Computed values

Calculations on Cu4GaVO8 (No. 119) with HSEsol yield a maximum atom-resolved spin moment of 0.710 μB.

When YCrO3 (Pnma) is measured, the ordered moment is 2.45 μB (for Cr, at 12 K, by neutron diffraction, on a powder). Calculations on YCrO3 (Pnma) (spins alternating (110) planes) with DFT (PBE) yield a maximum atom-resolved spin moment of 2.271 μB.

With r2SCAN meta-GGA, we obtain for Ba2CaNi3O6 (No. 69) a maximum atom-resolved spin moment of 1.320 μB.

Calculations on KMnAlF6 (No. 74) with PBE+U yield a maximum atom-resolved spin moment of 4.680 μB.

Calculations on CsCrP2Se7 (No. 5) (uniaxially strained by +1% along [100]) with PBE0 yield a maximum atom-resolved spin moment of 3.157 μB.

Calculations on BaMnSO2 (No. 123) with r2SCAN meta-GGA yield a maximum atom-resolved spin moment of 2.790 μB.

Calculations on BaCuF4 (No. 36) (under biaxial strain of +1.5% in the (001) plane) with rSCAN yield a maximum atom-resolved spin moment of 0.778 μB.

Calculations on CrNiSiO5 (No. 15) with r2SCAN meta-GGA yield a maximum atom-resolved spin moment of 2.300 μB.